Simulation summary

crystal; space group; system; functional; remark; result; experimental value
Na2CdS2; Ibam; (101) surface; r²SCAN+rVV10; -; surface formation energy 0.48 J/m²; -
chalcopyrite-type ZnSiP2; -; -; r2SCAN meta-GGA; -; "λ (r2SCAN, 0.1 holes/atom) 0.45; ω_log (r2SCAN, 0.1 holes/atom) 22.2 meV; r2SCAN superconducting transition temperature from anisotropic theory with 0.1 holes per atom 1.8 K; r2SCAN T_c for p-type doping of 0.1 holes per atom 1.7 K"; -
CuC2S2O6F6; P-1; -; HSE06+D3; with a line 89% as strong at 1301 cm⁻¹; strongest IR-active phonon frequency from the HSE06 hybrid functional 1227 cm⁻¹; -
FeV2O6; C2/m; -; Meep, on r²SCAN+U with the gap of HSE06; -; "extinction ratio of the wire-grid polariser at a wavelength of 193 nm 40.1 dB; WGP transmission T (λ = 193 nm) 27 %"; -
MgGa2SnN4; Pc; temperature: 300; derived from AMSET without the carriers' screening of phonons (r²SCAN's bands fitted to HSE06's, with spin-orbit coupling), and from the phonons' Boltzmann equation (r²SCAN+rVV10); -; peak n-type ZT at 900 K with the lattice thermal conductivity scaled from 300 K 0.0233; -
Zr2ScTe4; C2/m; -; DFT (PBEsol); -; ρ(300 K) for 8 nm × 8 nm wire 123.7 micro-ohm cm; -
tetragonal TlS; I4/mcm; -; HSE06 hybrid DFT; -; calculated bandgap 1.07 eV; band gap = 0.96 eV (single crystal, thermal gap from intrinsic conductivity normal to the cleavage plane)
Be3MgTe4; P-43m; -; r2SCAN meta-GGA; -; total magnetic moment per atom 0.00 Bohr magnetons per atom; -
GaInZn2O5; P6_3/mmc; -; r2SCAN meta-GGA; -; lattice contribution to the thermal conductivity at 300 K, maximized over direction (Boltzmann equation, r2SCAN functional) 27.32 W/(m·K); -
NiCoSi; Pnma; -; r2SCAN meta-GGA; -; "elastic shear modulus 94 GPa; Young's modulus of elasticity 246 GPa"; -
zinc blende InSb; -; -; r2SCAN meta-GGA; only rough, in a semimetal; ratio of the second-largest to the largest principal plasma energy 1; -
orthorhombic perovskite GaNdO3; -; temperature: 300, carriers: electrons, doping: 19; r²SCAN's bands with HSE06's correction to the gap (without spin-orbit coupling); 4f levels left out; calculated band gap of the band structure used 5.55 eV; -